Calculated properties

When Mg2SiO4 (Pnma) is measured, the volume is 10.37 Å³/atom (diffraction). r2SCAN predicts that magnesium orthosilicate (Cmc21) has an average volume per atom of 8.7 Å³ per atom. r2SCAN+rVV10 gives lithium aluminum disulfide (Pna21) a ρ of 2.07 g/cm³, an energy relative to competing phases of -77 meV per atom and a cohesive energy of 4.35 eV/atom. r2SCAN gives RbZn4As3 (R-3m) a rigidity modulus of 29 GPa and a Young's modulus of elasticity of 73 GPa. vdW-DF3-opt2 gives ScHCl (R-3m) a ρ of 2.98 g/cm³, an energy relative to competing phases of -82 meV per atom and an electronic DOS g(EF) of 0.22 per eV per atom. r2SCAN gives NpPt2Ge2 (Cmce) a ρ of 13.56 g/cm³, an energy relative to competing phases of 14 meV per atom, a cohesive energy of 5.55 eV/atom and an electronic DOS g(EF) of 0.47 per eV per atom. r2SCAN predicts that ScNi3BeGa (R3m) has an average volume per atom of 12.1 Å³ per atom. In the lab, FeCr2S4 (Fd-3m) shows a net moment of 0.269 μB/atom (at 4.2 K, by magnetometry, on a single crystal). PBE gives FeCr2S4 (P-3m1) a net spin moment of 0.29 Bohr magnetons per atom. r2SCAN+rVV10 gives HoAlS3 (R32) a ρ of 4.59 g/cm³ and an energy relative to competing phases of 136 meV per atom.